LuAlO₃ in P6₃/mmc (-1% isotropic strain within the (101̄0) plane) was studied in HSE06@PBE, where its theoretical band gap equals 5.52 eV.
HfZrTiN₃ in P3m1 (+0.75% isotropic strain within the (0001) plane) was studied in DFT-PBEsol, where its volume equals 10.9 Å³ per atom.
Within DFT-PBE, K2HgSnBr6 in P4/mmm is found to have a density of states within about 0.2 eV of the Fermi level of 0.102 states/eV per atom.
Measurements on unstrained MnTe (P63/mmc) find a volume of 25.08 Å³/atom (diffraction). Within DFT-PBEsol, MnTe in P6₃/mmc (+1% isotropic strain within the (112̄0) plane) is found to have a volume of 21.8 Å³ per atom.
Ga₃AlSb₂As₂ in P4̄m2 was studied in SevenNet-l3i5 (machine-learned potential), where its bulk modulus equals 52 GPa.
Within B3LYP, Mg5S3Se2 in R3m is found to have a theoretical band gap of 4.26 eV.
In₂GaAlO₆ in Cm (+1.2% strain applied along the [100] axis) was studied in MACE-MPA-0 (machine-learned potential), where its volume equals 12.1 Å³ per atom.
A sheet of Ti2N2FBr was studied in DFT-PBEsol, where its lattice constant a equals 3.166 Å, its lattice constant b equals 3.925 Å, its mean distance to the nearest neighbour equals 2.092 Å, its height between the outermost atoms equals 4.866 Å, its shortest distance from N to its first shell of neighbours equals 1.982 Å and its longest distance from N to its first shell of neighbours equals 2.008 Å.
MgZnZr4O10 in Amm2 was studied in DFT-PBE, where its formation energy equals -3.04 eV per atom.
HfZrSe₄ in I4̄m2 was studied in DFT-PBE, where its volume equals 27.1 Å³ per atom.
In the lab, ZnS (P63mc) shows a band gap of 3.83 eV (8H). 8H-ZnS was studied in DFT-PBE, where its theoretical smallest direct gap equals 2.163 eV.
Within DFT (r2SCAN), K₄ZrCO₆ in C2 (constrained to the K₄TiCO₆ lattice) is found to have a theoretical smallest direct gap of 4.139 eV.